{"formula": "HfTaN2", "sg": "Amm2, no. 38", "case": "V_N⁰ center (site 2 of 2), 36-atom cell, from the pure elements", "xc": "PET-MAD-S 1.6 (machine-learned potential)", "E_form [eV]": 2.70}
{"formula": "Cs3Cu2AuZr3N6", "sg": "C222, no. 21", "xc": "PBE", "E_f [eV per atom]": -0.46}
{"formula": "ordered Ge1.5Sn1.5N4", "sg": "P-6, no. 174", "xc": "optB86b-vdW", "electron band mass [m_e]": 0.16}
{"formula": "TaMoS2Se2", "sg": "P3m1, no. 156", "case": "Sb_Ta center, 1 in 4", "xc": "PET-OMAD-S (machine-learned potential)", "remark": "doubtful: it includes the strain energy of another functional's geometry", "ΔE_sub [eV]": 4.37}
{"formula": "SnO (stannous oxide)", "case": "nanosheet", "xc": "PBE+D3(BJ)", "computed VBM–CBM gap [eV]": 3.03}
{"formula": "Mo4GaS8", "sg": "F-43m, no. 216", "case": "(001) face, 9.7 Å film", "xc": "PBEsol", "net magnetization [μB per atom]": 0.04}
{"formula": "Ga2AlN3", "sg": "Imm2", "case": "Si substituting for Ga, 1 in 10", "xc": "optB88-vdW", "computed width of the largest electronic gap close to EF [eV]": 2.674, "computed E_LUMO − E_HOMO [eV]": 0.000, "expt.": "Ga2AlN3 (alloy, P63mc): band gap 4.09 eV (film, photoluminescence peak)"}
{"formula": "ScZnAlO4", "sg": "R3m, no. 160", "xc": "PBEsol", "remark": "without LO-TO splitting", "maximum zone-center phonon frequency (no LO-TO splitting) [cm-1]": 693}
{"formula": "HfO2 (hafnia)", "sg": "P4_2/nmc, no. 137", "xc": "revPBE", "maximum phonon frequency at Γ (simulation cell) [cm-1]": 690.3}
{"formula": "Sn2Ge2C", "sg": "Cm, no. 8", "xc": "PBE", "remark": "doubtful", "D(E) averaged from about 0.4 eV below to about 0.4 eV above EF [states/eV per atom]": 0.170}
{"formula": "ordered Sn0.2Si0.3Ge0.5", "sg": "Cm, no. 8", "case": "P_Ge center (site 2 of 5), 1 in 15", "xc": "PBEsol", "remark": "doubtful", "ΔE_sub [eV]": 0.48}
{"formula": "NiCrO4 (nickel chromate)", "sg": "C2/m, no. 12", "case": "nanosheet, 1 layer", "xc": "LDA", "D(E) averaged from about 0.2 eV below to about 0.2 eV above EF [states/eV per atom]": 0.595, "spin polarisation in the vicinity of the Fermi level [%]": 39.42, "maximum spin magnetic moment on a single atom [μ_B]": 1.414}
{"formula": "ordered Sc0.5Al0.25Ga0.25N", "sg": "Cm, no. 8", "xc": "PBE", "direction-averaged optical dielectric constant": 8.751, "orientationally averaged refractive index in the long-wavelength limit": 2.958}
{"formula": "MgAg", "sg": "R-3m, no. 166", "case": "Ag_Mg⁰ center, 32-atom cell", "xc": "PBE", "D(E) averaged from about 0.4 eV below to about 0.4 eV above EF [states/eV per atom]": 0.320}
{"formula": "AuAgIn", "sg": "F-43m, no. 216", "xc": "PBE+D4", "remark": "doubtful: it includes the strain energy of another functional's geometry", "E_f [eV per atom]": -0.02}
{"formula": "B20 cobalt monosilicide", "sg": "P2_13, no. 198", "case": "V_Si⁰ center, 32-atom cell, Co-rich", "xc": "SevenNet-l3i5+D3(BJ) (machine-learned potential)", "E_form [eV]": 0.64}
{"formula": "2H-molybdenum disulphide", "sg": "P6_3/mmc, no. 194", "case": "Fe_Mo center, under +0.75% of biaxial strain in the (0001) plane, 1 in 8", "xc": "HSE06", "computed E_LUMO − E_HOMO [eV]": 0.158, "M_tot per cell [μ_B]": 2, "maximum spin magnetic moment on a single atom [μ_B]": 3.023}
{"formula": "ordered ZnS0.5Te0.5", "sg": "P3m1, no. 156", "case": "(11-20) face, 6.1 Å film", "xc": "PBEsol", "CBM depth below vacuum [eV]": 3.54}
{"formula": "K2S3 (potassium trisulfide)", "sg": "Cmc2_1, no. 36", "case": "(100) face, 10.7 Å film", "xc": "revPBE", "remark": "doubtful: it includes the strain energy of another functional's geometry", "γ_surf [J/m2]": 0.17}
{"formula": "HgZnS2", "sg": "P3m1", "xc": "PBEsol", "mean atomic volume [Å3/atom]": 22.2}
{"formula": "LaRh2B2C", "sg": "I4/mmm, no. 139", "case": "Lu_La center, 1 in 5", "xc": "SCAN", "D(E) averaged from about 0.4 eV below to about 0.4 eV above EF [states/eV per atom]": 0.330}
{"formula": "TiCrSb2", "sg": "P-3m1", "xc": "PW91", "average band velocity magnitude at EF [10⁵ m/s]": 2.384, "maximum spin magnetic moment on a single atom [μ_B]": 2.560}
{"formula": "ScBi2FeO6", "sg": "R3", "xc": "PBEsol", "remark": "not the ground state", "E_f [eV per atom]": -1.82}
{"formula": "Ga2AlPAs2", "sg": "Pm, no. 6", "xc": "PBEsol", "mean atomic volume [Å3/atom]": 21.9}
{"formula": "Ca2GaSb", "sg": "Amm2, no. 38", "case": "(010) face, 4.6 Å film", "xc": "PBE+D4", "D(E) averaged from about 0.2 eV below to about 0.2 eV above EF [states/eV per atom]": 0.918}
{"formula": "FeSi-type ruthenium monosilicide", "sg": "P2_13, no. 198", "case": "Si_Ru⁰ center, 32-atom cell, Si-rich", "xc": "PBE", "remark": "doubtful: it includes the strain energy of another functional's geometry", "E_form [eV]": 0.83}
{"formula": "PdSe2 (palladium diselenide)", "sg": "Pa-3, no. 205", "case": "(001) face, 6.2 Å film", "xc": "LDA", "remark": "doubtful: it includes the strain energy of another functional's geometry", "γ_surf [J/m2]": 0.64}
{"formula": "Sn4S7Se", "sg": "R3m", "case": "Sb substituting for Sn (next to 6 S), 1 in 8", "xc": "PBEsol", "remark": "doubtful: it includes the strain energy of another functional's geometry", "ΔE_sub [eV]": 1.03}
{"formula": "NiAs-type SnCu", "case": "(10-10) face, 14.1 Å film", "xc": "PBE+D3(BJ)", "remark": "doubtful: it includes the strain energy of another functional's geometry", "γ_surf [J/m2]": 1.29}
{"formula": "greenockite (cadmium sulphide)", "case": "(10-10) face, 3.6 Å film", "xc": "PBEsol", "γ_surf [J/m2]": 0.32}
{"formula": "CoCu", "sg": "P-6m2, no. 187", "case": "(11-20) face, 7.4 Å film", "xc": "PBEsol", "net magnetization [μB per atom]": 0.84}
{"formula": "Au (gold)", "xc": "WC", "D(E) averaged from about 0.2 eV below to about 0.2 eV above EF [states/eV per atom]": 0.285, "average band velocity magnitude at EF [10⁵ m/s]": 13.35}